Simulation summary

1. B1 barium monosulfide: MS2 polycrystalline shear modulus G 26.1 GPa, E (polycrystalline average) 65.7 GPa, ν (polycrystalline) 0.257, single-crystal elastic constant C11 99.7 GPa, single-crystal elastic constant C12 17.7 GPa, single-crystal elastic constant C13 17.7 GPa
2. CsBi3Se5 (space group Pnma), on the r2SCAN+rVV10 structure: G0W0 from r²SCAN theoretical Eg^dir 1.79 eV
3. LiSn₂As₂ (space group R-3m): PBE+D3 sound velocity, longitudinal 3.63 km/s, transverse sound speed cT 2.07 km/s, Debye temperature 240 K
4. B2 ScIr: r²SCAN+D3 E_f -1.14 eV atom⁻¹; vs measured: formation enthalpy -180 kJ/mol (give or take 0.031, by direct synthesis calorimetry)
5. CoSb₃ (cobalt triantimonide) (space group Im-3): vdW-DF3-opt2 sound velocity, longitudinal 4.72 km/s, transverse sound speed cT 2.81 km/s, Debye temperature 323 K; vs measured: longitudinal speed of sound 4590 m/s (skutterudite), transverse speed of sound 2.8 km/s (skutterudite, 298 K, 95% dense), Debye temperature 307 K (from the speed of sound)
6. Tl₂Hg₃S₄ (space group C2/c): HSE06 average volume per atom 28.7 Å³/atom; vs measured: volume 25.07 Å³/atom (293 K, diffraction)
7. tetragonal zirconium trialuminide: r²SCAN-L average volume per atom 17.1 Å³/atom; vs measured: volume 17.28 Å³/atom (diffraction)
8. SrAl₂O₄ (strontium monoaluminate) (space group P2₁): LAK lattice parameter a 5.188 angstrom, length of lattice vector b 8.853 angstrom, c 8.486 angstrom, β 93.46 degrees; vs measured: a = 8.444, b = 8.822, c = 5.16 Å (298 K, powder diffraction, on the paper's own axes)